* C6N16 (P63/m): r2SCAN+rVV10 shear modulus of elasticity 8 GPa, elastic modulus 20 GPa
* triclinic Ag₃Mn(IO₃)₆ (P-1): r2SCAN meta-GGA shear modulus of elasticity 21 GPa, elastic modulus 54 GPa
* orthorhombic MgZr₂In₃ (Cmmm): r2SCAN meta-GGA shear modulus of elasticity 54 GPa, elastic modulus 133 GPa
* C11b NbSi2 (I4/mmm): r2SCAN meta-GGA shear modulus of elasticity 141 GPa, elastic modulus 335 GPa [measured: NbSi2 (P6222): shear modulus 153.2 GPa (single crystal, resonant ultrasound spectroscopy), Young's modulus 362 GPa]
* CaMn₂O₄ marokite: r2SCAN meta-GGA shear modulus of elasticity 78 GPa, elastic modulus 193 GPa
* orthorhombic BaGa₂Se₄ (Cccm): r2SCAN+rVV10 shear modulus of elasticity 18 GPa, elastic modulus 46 GPa
* triclinic Ca₁₆HfV₁₅O₄₈ (P-1): r2SCAN+U shear modulus of elasticity 104 GPa, elastic modulus 263 GPa
* hexagonal BaAl(BO₃)F₂ (BABF) (P-62c): r2SCAN meta-GGA shear modulus of elasticity 43 GPa, elastic modulus 109 GPa